First-principles data

ordered Sc₀.₄In₀.₄Al₀.₂N (R3m) was studied in DFT-LDA, where its mean atomic volume equals 10.9 A^3/atom. BaSr₂Nb₃O₉ (P4/mmm) (+0.8% biaxial strain in the (110) plane) was studied in GGA-PBEsol, where its mean atomic volume equals 13.3 A^3/atom. titanium diselenide (TiSe₂) (P4₂/nmc) was studied in DFT-LDA, where its mean atomic volume equals 20.1 A^3/atom. Measurements on TiSe2 (P-3m1) find a volume of 21.80 Å³/atom (diffraction). ordered Si₀.₅Ge₀.₅ (P3m1) was studied in LAK, where its mean atomic volume equals 22.2 A^3/atom. CsCu₂Cl₃ (Cmcm) was studied in WC (remark: doubtful: it relaxed to a cell whose proportions differ from the given one's by over 8%), where its mean atomic volume equals 24.7 A^3/atom. When it is measured, the volume is 26.32 Å³/atom (diffraction). Within PET-OMat-S (machine-learned potential), Zn₄VN₄ (P4̄3m) (at 2.5 GPa) is found to have a mean atomic volume of 11.8 A^3/atom. Within GFN1-xTB (tight binding), Ga₂AlPAs₂ (Pm) (-1% biaxial strain in the (001) plane) is found to have a mean atomic volume of 22.4 A^3/atom. stannite-type CZTSe (+1.2% biaxial strain in the (001) plane) was studied in PET-OMat-S+D3(BJ) (machine-learned potential), where its mean atomic volume equals 23.0 A^3/atom. When unstrained Cu2ZnSnSe4 (I-42m) is measured, the volume is 22.93 Å³/atom (diffraction). AlB2-type hafnium diboride was studied in GGA-PBEsol, where its mean atomic volume equals 9.7 A^3/atom. Experimentally, it has a volume of 9.90 Å³/atom (diffraction). Within PET-MAD-S 1.6 (machine-learned potential), AgBiPBr (Pm) (at 1.5 GPa) is found to have a mean atomic volume of 24.2 A^3/atom. Within SevenNet-l3i5 (machine-learned potential), CrN (P63/mmc) is found to have a mean atomic volume of 8.0 A^3/atom. In experiments on CrN (Fm-3m), the volume is 8.92 Å³/atom (diffraction). MnFe₂Co₂ (Fmmm) (+0.75% biaxial strain in the (001) plane) was studied in GGA-PBEsol, where its mean atomic volume equals 11.0 A^3/atom.